Simulation summary

Formula  Symmetry  System  Method  Calculated bandgap [eV]  observed
LiScS2  R-3m, no. 166  +2.25% uniaxial deformation along [1-100]  GW (G₀W₀@PBE)  2.9  -
VTaB2  P-6m2  on the lattice of VTaC2  PBE  0.0  -
GaAlN2  P4/mmm, no. 123  at 5 GPa  GLLB-SC  2.8  -
hexagonal lanthanum oxysulphide  -  (0001) biaxial strain, ε = +0.8%  LDA  2.9  -
GaAl2P3  I-4m2  -  LDA  1.4  -
Rb2PtSi2  P-3m1, no. 164  -  HSE06@PBE  0.4  -
Ba2ZnTeO6  Fm-3m, no. 225  -  optB88-vdW  0.8  Ba2ZnTeO6 (12-layer polytype, R-3m): band gap = 3.52 eV (powder, UV-visible absorption)
CsO  Immm  -  BLYP+D3  1.8  -
IrAl3  P6_3/mmc, no. 194  -  MS2  0.0  -
LaIrSi3  I4mm, no. 107  -  PBEsol  0.0  band gap = 0 eV (a metal, no gap)
zinc-blende BP  F-43m  +3.38% shear strain between [110] and [001]  HSEsol  1.7  unstrained BP (zinc blende, F-43m): band gap = 2.0 eV
cubic zinc(II) sulfide  -  at 2.5 GPa  HSE06@PBE  3.5  ZnS (cubic, F-43m) at ambient pressure: band gap = 3.8 eV (single crystal)
muriate of potash  -  -  PBE  5.2  band gap = 8.5 eV (rock-salt, approximate)
palladium monoselenide  P6_3/mmc, no. 194  -  HSE03  0.0  PdSe (P42/m): band gap = 0.2 eV (thermal gap)
rock-salt strontium monoselenide  -  -  PBEsol  2.0  optical gap = 3.73 eV (NaCl type, 300 K, absorption edge)
LiNCO  R3m  -  r2SCAN  5.4  -
MgCdSe2  P3m1, no. 156  -  GLLB-SC  2.7  -
3C-SiC  F-43m  +2% uniaxial strain along [110], other dimensions held  HSE06  2.1  unstrained SiC (3C, F-43m): band gap = 2.36 eV (298 K)
K8SeS3  Pm-3m, no. 221  -  HSEsol  3.2  -
rock-salt PbTe  Fm-3m  -  PBE0  1.4  band gap = 0.32 eV (rock salt, 300 K, earlier experiment)
lanthanum(III) chloride  Fm-3m, no. 225  -  r2SCAN  2.9  LaCl3 (P63/m): band gap = 7.0 eV
potassium tantalum oxide  Pm-3m, no. 221  (001) biaxial strain, ε = -1.2%  r2SCAN  2.6  unstrained KTaO3 (Pm-3m): band gap = 3.4 eV
MgZnTe2  P63mc  -  PBE0@PBE  3.0  -
GaInBP3  P3m1, no. 156  -  PBE+D3  0.2  -
RuMg  P-6m2, no. 187  -  PBEsol  0.0  -
rock-salt sodium iodide  -  -  WC  3.6  band gap = 5.9 eV (rock salt, mostly low-temperature values)
elemental tin  Fm-3m, no. 225  -  PBEsol  0.0  Sn (Fd-3m): band gap = 0 eV (at an unstated temperature)
cuprous iodide  Cmcm, no. 63  -  PBE  0.2  CuI (cubic (Td)): band gap = 3.12 eV (single crystal, direct)
KLiTe  P4/nmm, no. 129  -  GW (G₀W₀@PBEsol)  3.8  -
cubic aluminium phosphide  -  (001) biaxial strain, ε = +2%  GW (G₀W₀@PBE)  2.1  unstrained AlP (F-43m): band gap = 2.5 eV (300 K)
rock-salt SrO  Fm-3m  -  PBEsol+D3(BJ)  3.2  band gap = 5.7 eV
BN  F-43m  -  SCAN  5.0  band gap = 6.1 eV (cubic)